Calculated properties

* AcNiO2 (P4/mmm): r2SCAN bulk modulus K 148 GPa
* FeIr2Zn intermetallic (Fm-3m): r2SCAN bulk modulus K 251 GPa
* Ca3Fe4Sn13 intermetallic (Pm-3n): LDA bulk modulus K 83 GPa
* yttrium manganese zirconium nitride (YMnZr2N4) (R3m): r2SCAN bulk modulus K 191 GPa
* 3R-MoS2 (R3m): r2SCAN+D4 bulk modulus K 55 GPa; vs observed: bulk modulus 49 GPa (3-layer polytype, powder, 300 K, synchrotron X-ray diffraction)
* scandium palladium boride (ScPdB) (Cmmm): r2SCAN bulk modulus K 160 GPa
* molybdenum iron boride (MoFe2B4) (Immm): r2SCAN bulk modulus K 261 GPa
* Hg3Cd4Te6I2 (Cm): r2SCAN bulk modulus K 23 GPa
* Mg3Pd5Ti3O19 (P-1): r2SCAN+U bulk modulus K 105 GPa
* La2Rh3Bi2 (I213): r2SCAN bulk modulus K 69 GPa
* niobium vanadium sulfide (Nb2VS4) (Pmmn): r2SCAN+rVV10 bulk modulus K 108 GPa
* vanadium platinum tin antimonide (V2PtSnSb2) (Cmcm): r2SCAN bulk modulus K 97 GPa